Simulation summary

1. trigonal GeC (space group No. 156), at 20 GPa: GFN1-xTB (tight binding) volume 11.2 Å³ per atom
2. orthorhombic BaPtNiAl₅ (space group No. 44): BEEF-vdW density of states within about 0.2 eV of the Fermi level 0.336 states/eV per atom
3. hexagonal HgO: r²SCAN+D3(BJ) volume 16.2 Å³ per atom; vs measured: HgO (Imm2): volume = 16.13 Å³/atom (diffraction)
4. zincblende MgSe: DFT-PBEsol calculated smallest direct gap 2.531 eV; vs measured: band gap = 4.0 eV (zincblende)
5. C12H12O4 (space group C2/m), at 4.5 GPa: DD-r²SCANH calculated smallest direct gap 7.327 eV
6. Mo3WO12 (space group Cm), +3% biaxial strain in the (001) plane: GW (G0W0@HSE06) calculated smallest direct gap 4.090 eV
7. tetragonal TaRhAl₅ (space group No. 123): DFT-r2SCAN density 6.201 g/cm³, mean distance to the nearest neighbour 2.578 Å, lattice constant a 4.132 Å, lattice constant c 6.569 Å, mean distance from the Ta site to its 12 nearest neighbours 2.846 Å
8. orthorhombic Ba₃Ag₃Cd₂InGe₆ (space group No. 22), +3.38% shear strain between [010] and [100]: PBEsol+D3(BJ) density of states within about 0.4 eV of the Fermi level 0.281 states/eV per atom